DFT results

- B₂FeNi (Pmc2₁, no. 26), -0.75% uniaxial strain along [100]: SevenNet-l3i5 (machine-learned potential) volume 8.1 Å^3/atom
- ordered PbZr₀.₅Ti₀.₅O₃ (P4/mmm, no. 123), at 6 GPa: r2SCAN+rVV10 volume 12.9 Å^3/atom
- GeSn₅ (P3m1, no. 156), -4.5% uniaxial strain along [0001]: RPBE volume 35.2 Å^3/atom
- BiCu₂Sb (P6̄m2, no. 187): PET-OMat-S (machine-learned potential) volume 20.8 Å^3/atom
- zinc tungstate (P2/c, no. 13), +2% biaxial strain in the (100) plane: DFT (PBE) volume 11.7 Å^3/atom [experimental value: unstrained ZnWO4 (P2/c): volume = 11.03 Å³/atom (diffraction)]
- Co₃Nb₂Ru₃ (P4̄m2, no. 115), -1% uniaxial strain along [100]: DFT (PBEsol) volume 12.9 Å^3/atom
- GaNi₆Sn (P6̄m2, no. 187), +1.2% biaxial strain in the (0001) plane: DFT (PBE) volume 12.5 Å^3/atom
- ScInN2 (R-3m), +3.6% biaxial strain in the (0001) plane: DFT (PBEsol) volume 12.5 Å^3/atom
- In2BNAs2 (P3m1): DFT (PBEsol) volume 19.1 Å^3/atom
- TaNb3N4 (Pmm2), at 1.5 GPa: DFT (PBE) volume 10.9 Å^3/atom
- bcc molybdenum: DFT (LDA) volume 15.0 Å^3/atom [experimental value: volume = 15.57 Å³/atom (diffraction)]
- AlZn (Cmmm, no. 65): DFT (LDA) volume 15.4 Å^3/atom
- ordered In₀.₅Ga₀.₅N (P6₃mc, no. 186), at 6 GPa: GFN1-xTB (tight binding) volume 13.2 Å^3/atom
- La2AgZnSb4 (P-4m2), -3% biaxial strain in the (001) plane: DFT (r2SCAN) volume 25.9 Å^3/atom
- B₂GaP₃ (P3m1, no. 156): DFT (r2SCAN) volume 14.3 Å^3/atom
- ordered Mg₀.₂₅Cd₀.₅Zn₀.₂₅O (P3m1, no. 156): MACE-MPA-0+D3(BJ) (machine-learned potential) volume 14.2 Å^3/atom
- Sc2InGa2N5 (Immm): DFT (PBEsol) volume 10.9 Å^3/atom
- CsCl-type CaHg (Pm-3m): DFT (PBEsol) volume 25.8 Å^3/atom
- ordered Mg₀.₅Zn₀.₅O (R3m, no. 160), -1.6% biaxial strain in the (0001) plane: rigid-ion Morse (force field) volume 11.7 Å^3/atom
- face-centered cubic silver, -1.5% uniaxial strain along [110]: DFT (PBEsol) volume 16.6 Å^3/atom [experimental value: unstrained Ag (Fm-3m): volume = 17.06 Å³/atom (diffraction)]
- ZrNbN2 (P-6m2), -3% biaxial strain in the (0001) plane: DFT (PBE) volume 10.9 Å^3/atom
- ordered Ga₀.₅Al₀.₅P (P3m1, no. 156): DFT (PBE) volume 20.9 Å^3/atom
- cubic lead titanate (Pm3̄m, no. 221): DFT (PBE) volume 12.5 Å^3/atom [experimental value: PbTiO3 (P4mm): volume = 12.63 Å³/atom (diffraction)]
- AlAsNb₆ (Pm3̄, no. 200): LAK volume 18.1 Å^3/atom